Q: What does GW (G0W0@PBE) give for wurtzite GaN in P63mc (+1% biaxial strain in the (0001) plane)?
A: The theoretical direct band gap is 2.656 eV.
As measured, unstrained GaN (P63mc) has a band gap of 3.45 eV (298 K, direct).

Q: What does PBE give for Na3HF2 in C2/m (+0.8% uniaxial strain along [100])?
A: The first-shell F bond distance (max.) is 2.377 Å and the mean transverse strain ε_trans is -0.173 %.

Task: estimate the RPBE result for a free-standing 2D crystal of CrI3.
Answer: E_vac − E_CBM 4.5 eV

Q: What does PBE give for MnSe in I-4m2 (-2.4% biaxial strain in the (110) plane)?
A: The εzz (z normal to the (110) plane) is 3.277 %.

Q: What does Stillinger-Weber (force field) give for Cd3S2Se in P3m1 (at 3 GPa)?
A: The elastic stiffness constant C44 is 37.32 GPa, the Voigt-Reuss-Hill Poisson ratio ν_VRH is 0.251, the polycrystalline longitudinal sound velocity is 4.701 km/s, the polycrystalline shear wave velocity is 2.712 km/s and the θD from elastic constants is 308.5 K.

Q: What does r²SCAN give for InGaAs2 in P3m1 (-0.8% biaxial strain in the (0001) plane)?
A: The lattice parameter along the a axis is 4.117 Å, the lattice constant c is 13.78 Å, the crystal density is 5.490 g/cc, the average nearest-neighbor distance is 2.512 Å, the min. In–1NN distance is 2.580 Å and the first-shell In bond distance (max.) is 2.645 Å.

Task: estimate the GLLB-SC result for a free-standing 2D crystal of HgCl2.
Answer: direction-averaged hole mass mh (harmonic mean) 1.460 m_e

Q: What does PBEsol give for a free-standing 2D crystal of InAsS4 (+2% biaxial strain in its plane) (remark: doubtful: the average over energy may be far from the value at the Fermi level itself, and can even change the other way)?
A: The DOS within ~0.2 eV of EF is 0.425 states/eV per atom.

Q: What does LDA give for Al4P2AsSb in Pmm2 (at 8 GPa)?
A: The lowest optical-branch frequency at the BZ center (negative for an imaginary mode) is 57.96 cm-1.

Task: estimate the PBEsol result for K2SnGeCl6 in Pm (-1.5% biaxial strain in the (100) plane).
Answer: theoretical direct band gap 2.886 eV

Task: estimate the PBEsol result for HfVO4 in Pc.
Answer: DOS within ~0.4 eV of EF 0.359 states/eV per atom, degree of spin polarisation around EF 96.03 % and maximum atom-resolved spin moment 0.988 Bohr magnetons

Task: estimate the MACE-MPA-0 (machine-learned potential) result for LiMnO2 in C2/m (at 10 GPa).
Answer: atomic volume 9 Å³/atom
Experiment gives LiMnO2 (Pmmn) at ambient pressure a volume of 9.23 Å³/atom (diffraction).

Q: What does r²SCAN give for Ag2Te in I4/mmm?
A: The crystal density is 7.614 g/cc, the average nearest-neighbor distance is 2.899 Å, the lattice parameter along the a axis is 4.825 Å, the lattice constant c is 6.433 Å and the d_min(Ag–any atom) is 2.899 Å.
Experiment gives Ag2Te (hessite, monoclinic, P21/c) a density of 8.4 g/cm³ (specific gravity of mineral).

Task: estimate the PBE result for B31 NiSi (+2.4% biaxial strain in the (001) plane, other dimensions held).
Answer: DOS within ~0.2 eV of EF 0.258 states/eV per atom

Task: estimate the WC result for Te in C2/m (at 2 GPa).
Answer: theoretical bandgap 0.0 eV
Experiment gives Te (P3121) at ambient pressure a band gap of 0.34 eV (crystalline Te).

Q: What does EAM (force field) give for CuZr in Cmcm (remark: doubtful: it relaxed to a cell whose proportions differ from the given one's by over 8%)?
A: The relative energy E_rel vs. the CsCl-type polymorph is 90.05 meV atom⁻¹.

Q: What does PET-OMAD-S (machine-learned potential) give for Ag2InGaTe4 in Fmm2 (+2.4% uniaxial strain along [010])?
A: The E_strain is 2.595 meV atom⁻¹ and the σ (uniaxial, tension positive) is 1.054 GPa.

Q: What does PET-OMat-S (machine-learned potential) give for CuMnSb in I-4m2 (-1.5% uniaxial strain along [100])?
A: The atomic volume is 19 Å³/atom.

Q: What does PBEsol give for CuO in P42/mmc (+2% uniaxial strain along [110])?
A: The DOS within ~0.2 eV of EF is 0.559 states/eV per atom and the mean magnitude of the group velocity on the Fermi surface is 2.968 10⁵ m/s.

Q: What does RPBE give for ordered InAs0.5Sb0.5 in P3m1?
A: The atomic volume is 34 Å³/atom.

Task: estimate the r2SCAN+rVV10 result for Pb in Fd-3m (at 1.5 GPa).
Answer: DOS within ~0.2 eV of EF 0.221 states/eV per atom and mean magnitude of the group velocity on the Fermi surface 9.632 10⁵ m/s

Q: What does PET-OMat-S (machine-learned potential) give for Al6PNAs4 in Pmm2?
A: The bulk modulus B0 is 77 GPa.

Task: estimate the LDA result for Ag5CuSn2 in Pm (-1.5% uniaxial strain along [001], other dimensions held).
Answer: average nearest-neighbor distance 2.806 Å, min. Cu–1NN distance 2.800 Å and first-shell Cu bond distance (max.) 2.934 Å

Task: estimate the r²SCAN result for BaCaTi2O6 in P4/mmm.
Answer: atomic volume 12 Å³/atom

Q: What does PBEsol give for Ru4GeSi in P-6m2?
A: The DOS within ~0.2 eV of EF is 1.406 states/eV per atom, the degree of spin polarisation around EF is -22.94 % and the maximum atom-resolved spin moment is 0.409 Bohr magnetons.

Task: estimate the r²SCAN result for ordered PbSe0.875Te0.125 in C2/m.
Answer: ⟨dNN⟩ (Pb site, 6-fold coordination) 3.112 Å

Task: estimate the PBEsol result for In2CTe in R3m (+1% biaxial strain in the (0001) plane).
Answer: atomic volume 25 Å³/atom

Q: What does HSE06@PBE give for a free-standing 2D crystal of Bi5SbTe9?
A: The theoretical direct band gap is 1.567 eV.

Q: What does rSCAN give for Ta2O5 in Cmmm (remark: doubtful: it includes the strain energy of another functional's geometry)?
A: The formation energy per atom is -3.1 eV atom⁻¹.
Experiment gives Ta2O5 (phase not stated) a formation enthalpy of -2100 kJ/mol (298 K).

Task: estimate the PBE result for In2AlBN4 in Cm.
Answer: conduction-band effective mass 0.14 m_e

Task: estimate the HSE06@PBE result for NaCO2 in P21/c (+1% uniaxial strain along [010]).
Answer: theoretical bandgap 5.2 eV

Q: What does PBEsol give for W7Co in Cmmm?
A: The atomic volume is 15 Å³/atom.